First-principles data

r²SCAN+rVV10 run on niobium tetratelluride (NbTe4) (P4/mcc) finished: atomic volume = 29.4 Å³/atom; vs experimental value: volume 27.67 Å³/atom (diffraction)
r2SCAN run on CeIr2 (Fd-3m) finished: atomic volume = 18.2 Å³/atom
r2SCAN run on TmAu2 (I4/mmm) finished: atomic volume = 20.0 Å³/atom; vs experimental value: volume 19.69 Å³/atom (diffraction)
r2SCAN run on La4As3 (I-43d) finished: atomic volume = 28.0 Å³/atom
r2SCAN run on sodium aluminate (NaAlO2) (Pna21) finished: atomic volume = 12.3 Å³/atom
r2SCAN run on Mg2AgAl (I4/mmm) finished: atomic volume = 18.5 Å³/atom
r²SCAN+rVV10 run on Ni4Bi13I6 (P2/m) finished: atomic volume = 33.2 Å³/atom
r2SCAN run on Ca2Mg4Cd5 (Ibam) finished: atomic volume = 24.1 Å³/atom
r2SCAN run on Cu2GaBSe4 (I-4) finished: atomic volume = 19.3 Å³/atom
r²SCAN+rVV10 run on Cd3Se2Br2 (Pmc21) finished: atomic volume = 31.1 Å³/atom
r2SCAN run on Mg3NiPt2Sn3 (P3m1) finished: atomic volume = 20.1 Å³/atom
r2SCAN run on YAuO2 (R-3m) finished: atomic volume = 16.5 Å³/atom